| compound | space group | case | theory | remark | calculated band gap [eV] | experiment |
|---|---|---|---|---|---|---|
| monoclinic tin dioxide | No. 14 | constrained to the ZrO₂ lattice | HSE06 | - | 2.29 | SnO2 (P42/mnm): band gap 3.6 eV (n-type) |
| rock-salt gallium nitride | - | - | HSE06 | - | 1.90 | GaN (P63mc): band gap 3.39 eV (bulk) |
| tetragonal LaMnZn₂ | No. 123 | - | WC | - | 0.00 | - |
| rhombohedral GaBAs₂ | No. 160 | - | PBEsol | - | 0.25 | - |
| monoclinic Ga₂NAs | No. 8 | - | r2SCAN | - | 0.00 | - |
| cubic Hf₃NbO₈ | No. 221 | - | LDA | - | 0.00 | - |
| tetragonal YSc₂InN₄ | No. 119 | ε_biax = +2.25% in the (001) plane | rSCAN | - | 1.11 | - |
| trigonal MgZn₃O₄ | No. 156 | ε_biax = +1.5% in the (0001) plane | HSE06@PBE | - | 2.80 | Mg0.25Zn0.75O (alloy, wurtzite, P63mc): band gap 3.8 eV (film, 300 K, optical absorption) |
| cubic K₂TaNbO₆ | No. 225 | - | PBE | - | 1.81 | KTa0.5Nb0.5O3 (alloy): band gap 3.6 eV |
| cubic niobium monoxide | No. 221 | ε_biax = +2% in the (001) plane | LDA | - | 0.00 | unstrained NbO (Pm-3m): band gap 0 eV (a metal, no gap) |
| orthorhombic Sr₂HfZrO₆ | No. 38 | pressure: 12 GPa | HSE06@PBE | - | 5.47 | - |
| CoCO3 | R-3c | - | PBE+U | - | 0.00 | - |
| trigonal Cd₃S₂Se | No. 156 | ε_biax = -0.75% in the (0001) plane | PBE0@PBE | - | 2.17 | - |
| CaSr3O8 | R-3 | - | LDA | - | 3.04 | - |
| B2PN | P-4m2 | -2.4% biaxial strain in the (001) plane, other dimensions held | r2SCAN | - | 0.64 | - |
| anti-Ruddlesden-Popper Sr₄Sb₂O | No. 139 | - | PBE | - | 0.98 | - |
| hexagonal CaCo₂Zn₉ | No. 191 | ε_biax = -2.4% in the (0001) plane | PBEsol | - | 0.00 | - |
| MoSSe | P-6m2 | -2.4% uniaxial strain along [1-100] | HSE06@PBE | - | 1.22 | MoSSe (P3m1): optical gap 1.68 eV (film, 1 layer, photoluminescence) |
| InAlSb2 | R3m | - | vdW-DF | - | 0.00 | - |
| trigonal GaAl₂N₃ | No. 156 | constrained to the InAl₂N₃ lattice | LDA | - | 2.20 | GaAl2N3 (alloy, P63mc): band gap 4.87 eV (film, optical transmittance and reflectance) |
| trigonal WMoSe₂Te₂ | No. 156 | ε_biax = +2.25% in the (0001) plane, all other strains zero | HSE06@PBE | doubtful: the step to a band edge, which was taken from another method's bands, may not hold here | 0.72 | - |
| tetragonal HfZrSe₄ | No. 125 | - | HSE06@PBE | - | 1.24 | - |
| orthorhombic GaAl₂As₃ | No. 44 | - | rev-vdW-DF2 | - | 1.37 | - |
| orthorhombic W₈SiCN₆ | No. 42 | -2% uniaxial strain parallel to [100] | PBEsol | - | 0.00 | - |
| GaAlAs2 | P3m1 | at 20 GPa | PBE+D3 | - | 1.07 | - |
| hexagonal SiGe | No. 187 | ε_biax = -1.5% in the (101̄0) plane, all other strains zero | r2SCAN | - | 0.42 | Si0.5Ge0.5 (alloy, amorphous): optical gap 1.43 eV (film, hydrogenated a-Si,Ge:H, about 50 at.% Ge, magnetron sputtered, Tauc plot) |
| tetragonal La₂RhIn₈ | No. 123 | - | r2SCAN+rVV10 | - | 0.00 | - |
| NbAu7 | Im-3m | on the lattice of FeAu7 | PBEsol | - | 0.00 | - |
| tetragonal BaPbO₂S | No. 123 | pressure: 3 GPa | PBE | - | 0.00 | - |
| orthorhombic GeSiO₄ | No. 65 | [001], [010] shear strain component = +3% | GW (G0W0 from PBE) | - | 5.03 | - |
| tetragonal BST50 | No. 107 | - | PBE | - | 1.86 | Ba0.5Sr0.5TiO3 (alloy, Pm-3m): optical gap 3.05 eV (film, spin-coated at 5500 rpm on Si(100), annealed 850 C, reflectance Tauc plot) |
| trigonal MgCd₃S₂Se₂ | No. 156 | constrained to the MgZn₃S₂Se₂ lattice | PBEsol | - | 1.20 | - |